{"formula": "wurtzite InSb", "sg": "P63mc", "case": "at 1 GPa", "xc": "LDA", "remark": "doubtful: it includes the strain energy of another functional's geometry", "enthalpy difference with respect to the B1 phase [meV per atom]": -37.09}
{"formula": "Cr8Al", "sg": "I4/mmm", "case": "+1% uniaxial strain along [001], other dimensions held", "xc": "PET-OMat-S (machine-learned potential)", "energy difference ΔE with respect to the unstrained lattice [meV per atom]": 1.186, "σ (uniaxial, tension positive) [GPa]": 3.165}
{"formula": "MgCdHg2Te4", "sg": "P3m1", "xc": "PBEsol", "calculated bandgap energy [eV]": 0.00}
{"formula": "Li2MnSiSe4", "sg": "I-42m", "case": "+2.25% (001) biaxial strain", "xc": "AM05", "maximum local spin moment [μB]": 4.264}
{"formula": "PdNb2Se6", "sg": "C2/m", "xc": "r2SCAN+D3(BJ)", "D_calc [g/cm^3]": 6.473, "mean NN distance [angstrom]": 2.546, "unit-cell edge length a [angstrom]": 13.36, "unit cell dimension b [angstrom]": 3.539, "lattice parameter c [angstrom]": 8.619, "conventional unit cell angle β [°]": 105.3}
{"formula": "Ge2Sn3ZnO6", "sg": "P4mm", "xc": "LDA", "remark": "doubtful: it includes the strain energy of another functional's geometry", "E_f [eV per atom]": -1.27}
{"formula": "Ruddlesden-Popper Ba2SnO4", "sg": "I4/mmm", "case": "-1% uniaxial strain along [110]", "xc": "HSE06", "unit-cell edge length a [angstrom]": 4.138, "lattice parameter c [angstrom]": 13.30, "D_calc [g/cm^3]": 6.670, "mean NN distance [angstrom]": 2.231, "shortest bond length from Sn to its first coordination sphere [angstrom]": 2.066, "first-shell Sn bond distance (max.) [angstrom]": 2.069, "expt.": "Ba2SnO4 (I4/mmm): density 6.4 g/cm³ (nanostructure, experimental, nanocrystalline powder, hydrostatic in toluene); unstrained Ba2SnO4 (I4/mmm): a = 4.146, c = 13.29 Å (powder X-ray diffraction)"}
{"formula": "C8H8I4", "sg": "P2_1/c", "case": "uniaxial strain ∥ [010]: +1%", "xc": "DSH", "calculated direct gap Eg,dir [eV]": 4.614}
{"formula": "KNaCdSnS4", "sg": "I-4", "xc": "HSE06", "calculated bandgap energy [eV]": 3.11}
{"formula": "Pt2Zn4InSi", "sg": "P-6m2", "xc": "PET-OMAD-S (machine-learned potential)", "atomic volume [Å³ per atom]": 16.1}
{"formula": "cubic indium digermanate", "xc": "PBEsol", "calculated direct gap Eg,dir [eV]": 1.433, "expt.": "In2Ge2O7 (C2/m): band gap 4.43 eV"}
{"formula": "cesium hydrogen fluoride", "sg": "P6_3/mmc", "xc": "SevenNet-0 (machine-learned potential)", "atomic volume [Å³ per atom]": 24.3}
{"formula": "ScVNO", "sg": "P4/mmm", "xc": "PET-OMat-S (machine-learned potential)", "shear modulus (VRH average) [GPa]": 109.1, "modulus of elasticity (Hill average) [GPa]": 273.9, "Γ-point frequency of the computational cell's topmost phonon branch [cm^-1]": 486.8, "polycrystalline Poisson's ratio ν (Hill average)": 0.255, "polycrystalline longitudinal sound velocity [km s⁻¹]": 8.376, "shear sound speed (polycrystalline) [km s⁻¹]": 4.804}
{"formula": "Ti", "sg": "Fm-3m", "xc": "PBEsol", "average DOS within approximately ±0.2 eV of the Fermi level [states/eV per atom]": 1.643, "average vF [10⁵ m/s]": 3.563, "shear modulus (VRH average) [GPa]": 38.11, "modulus of elasticity (Hill average) [GPa]": 103.1, "C11 [GPa]": 142.0, "C12 [GPa]": 104.0, "expt.": "Ti (P63/mmc): shear modulus 44.8 GPa (polycrystal, 298 K), Young's modulus 120 GPa (typical value)"}
{"formula": "NbSiSe", "sg": "P4/nmm", "xc": "r2SCAN+D3(BJ)", "average DOS within approximately ±0.2 eV of the Fermi level [states/eV per atom]": 0.394}
{"formula": "alpha-tetrathiafulvalene (C6H4S4)", "case": "external pressure of 8 GPa", "xc": "r2SCAN+D3(BJ)", "frequency of the lowest Γ-point optical mode (negative values denote imaginary frequencies) [cm^-1]": 65.96}
{"formula": "Pt3SSe5", "sg": "P31m", "xc": "rev-vdW-DF2", "shear modulus (VRH average) [GPa]": 36.24, "modulus of elasticity (Hill average) [GPa]": 89.94, "C11 [GPa]": 178.6, "C12 [GPa]": 59.36, "C13 [GPa]": 36.19, "C33 [GPa]": 42.41}
{"formula": "Ta4Te7S", "sg": "Pm", "case": "+4.5% biaxial strain in the (001) plane, other dimensions held", "xc": "r2SCAN+rVV10", "average DOS within approximately ±0.4 eV of the Fermi level [states/eV per atom]": 0.545}
{"formula": "SnZnTe2", "sg": "P3m1", "xc": "HSE06+D3(BJ)", "remark": "doubtful: the gap is so narrow that the bands may be inverted", "average electron effective mass [m₀]": 0.26}
{"formula": "zinc monoselenide", "sg": "P6_3/mmc", "xc": "rSCAN", "average DOS within approximately ±0.2 eV of the Fermi level [states/eV per atom]": 0.079}
{"formula": "Mn3Fe3Pt2Ni4", "sg": "P2/m", "xc": "SevenNet-l3i5 (machine-learned potential)", "remark": "doubtful: it relaxed to a cell whose proportions differ from the given one's by over 8%", "atomic volume [Å³ per atom]": 12.2}
{"formula": "CeNiAl2", "sg": "Cmcm", "xc": "PBEsol", "average DOS within approximately ±0.2 eV of the Fermi level [states/eV per atom]": 2.127, "DOS spin polarization near EF [%]": 61.10, "maximum local spin moment [μB]": 0.451}
{"formula": "LaPdIn", "sg": "P-6m2", "xc": "r2SCAN", "average DOS within approximately ±0.2 eV of the Fermi level [states/eV per atom]": 0.819, "average vF [10⁵ m/s]": 4.353}
{"formula": "GaAl4As2Sb3", "sg": "I-4m2", "case": "-0.5% (001) biaxial strain", "xc": "PET-OMat-S+D3(BJ) (machine-learned potential)", "atomic volume [Å³ per atom]": 26.4}